| Formula | Space group | Functional | Remark | Result | measured |
|---|---|---|---|---|---|
| Ba6O8Zr | No. 225 | HSE06 | - | calculated smallest direct gap 4.00 eV; calculated electronic band gap Eg with SOC included 3.92 eV | - |
| Na2SnSe3 | P21/c | HSE06 | - | calculated smallest direct gap 2.29 eV; calculated electronic band gap Eg with SOC included 2.23 eV | - |
| AgNb3O8 | No. 14 | HSE06 | - | calculated smallest direct gap 3.32 eV; calculated electronic band gap Eg with SOC included 3.20 eV | - |
| Ho2S2Te | No. 164 | HSE06 | 4f levels left out | calculated smallest direct gap 2.92 eV; calculated electronic band gap Eg with SOC included 2.29 eV | - |
| Au2S (gold(I) sulfide) | No. 224 | HSEsol | - | calculated smallest direct gap 2.69 eV; calculated electronic band gap Eg with SOC included 2.24 eV; density ρ 9.81 g cm⁻³; formation energy with respect to competing phases -25 meV per atom | density 11 g/cm³ (cubic, 298 K) |
| O5SSb2 | No. 39 | HSE06 | - | calculated smallest direct gap 3.88 eV; calculated electronic band gap Eg with SOC included 3.77 eV | - |
| CaCu3O12Sn4 | No. 204 | HSE06 | - | calculated smallest direct gap 3.24 eV; density ρ 6.64 g cm⁻³; formation energy with respect to competing phases 19 meV per atom | - |
| CdCu2GeSTe3 | No. 8 | HSE06 | - | calculated smallest direct gap 0.78 eV; calculated electronic band gap Eg with SOC included 0.62 eV | - |
| scheelite-type europium(II) molybdate | - | HSE06 | - | calculated smallest direct gap 0.89 eV | - |
| As2Se2Te | No. 14 | HSE06 | - | calculated smallest direct gap 1.85 eV | - |
| BaMgO7Te2 | No. 40 | HSE06 | - | calculated smallest direct gap 3.93 eV; calculated electronic band gap Eg with SOC included 3.91 eV | - |
| Ge2Te3 | No. 163 | HSE06 | - | calculated smallest direct gap 1.16 eV; calculated electronic band gap Eg with SOC included 0.89 eV | - |
| Ba3Si2As4 | C2/c | HSE06 | - | calculated smallest direct gap 1.45 eV; calculated electronic band gap Eg with SOC included 1.35 eV | - |
| Ba5In4Te4S7 | Imm2 | HSE06 | - | calculated smallest direct gap 2.05 eV; calculated electronic band gap Eg with SOC included 1.97 eV | band gap 2.13 eV (optical absorption edge) |
| ZrGeO4 (zirconium germanate) | No. 88 | HSEsol | - | calculated smallest direct gap 6.02 eV; density ρ 6.20 g cm⁻³; formation energy with respect to competing phases -14 meV per atom | - |
| TaSbO4 | P-1 | HSE06 | - | calculated smallest direct gap 3.77 eV; calculated electronic band gap Eg with SOC included 3.67 eV | TaSbO4 (phase not stated): band gap 3.7 eV (powder); TaSbO4 (Pna21): band gap 3.7 eV (powder, diffuse reflectance) |